{"formula": "Be4PoSe3", "sg": "Pm", "case": "interstitial hydrogen atom", "xc": "the study of a defect (r2SCAN+rVV10, against HSE06's band edges)", "defect's formation energy in mid-gap, under the growth that favours it [eV]": 1.39}
{"formula": "C15b ZrNi5", "measured": "ZrNi5 (F-43m): Young's modulus 250.2 GPa (polycrystal, film, nanoindentation)", "xc": "r2SCAN", "shear modulus [GPa]": 98, "Young's modulus [GPa]": 251}
{"formula": "Mo2P", "sg": "Pnma", "case": "(013) surface", "xc": "r2SCAN", "work function [eV]": 4.60}
{"formula": "GaAlO3", "sg": "P2_1/c", "case": "(011) slab", "xc": "r2SCAN", "surface energy [J/m2]": 1.70}